| Formula | Space group | System | observed | Method | Remark | Volume per atom [Å^3/atom] |
|---|---|---|---|---|---|---|
| fct PtFe | - | - | volume = 13.80 Å³/atom (diffraction) | DFT-PBEsol | not the ground state | 13.4 |
| TaNb₆WC₄ | P3m1 | - | - | PET-OMAD-S (machine-learned potential) | - | 13.6 |
| ZrGe2 | P6/mmm | - | ZrGe2 (Cmcm): volume = 17.78 Å³/atom (diffraction) | DFT-PBEsol | - | 18.6 |
| Zr₃SnN | Cmcm | - | - | DFT (LDA) | - | 17.5 |
| GdY₃Ti₄O₁₂ | Pm | - | - | DFT-r2SCAN | not the ground state | 11.6 |
| ZrTa₂Fe₃ | P4/mmm | - | - | AM05 | - | 14.3 |
| NaTaI₆ | C2/m | - | - | HSE06+D3 | - | 41.1 |
| ZrSn | Cmcm | - | - | DFT-r2SCAN | - | 23.1 |
| LaTaN₂O | P4mm | - | - | DFT-PBEsol | - | 13.4 |
| ZnAg | Fd3̄m | - | ZnAg (Pm-3m): volume = 15.72 Å³/atom (diffraction) | DFT-PBEsol | - | 15.4 |
| Fr₃YLu₂S₆ | C2/m | - | - | DFT-HSE06 | - | 29.1 |
| LaIrGa₂ | Cmcm | - | - | DFT-PBEsol | - | 20.4 |
| Ga3AlBN5 | R3m | - | - | N12 | - | 9.9 |
| GeAt2 | P63mc | - | - | r²SCAN+rVV10 | - | 38.0 |
| cubic Laves phase ScNi₂ | - | uniaxial strain ∥ [001]: -2% | unstrained ScNi2 (Fd-3m): volume = 13.72 Å³/atom (diffraction) | r²SCAN+rVV10 | - | 13.2 |
| GdAg₂In | Pm3̄m | - | GdAg2In (Fm-3m): volume = 21.12 Å³/atom (diffraction) | PET-OMat-S (machine-learned potential) | - | 22.8 |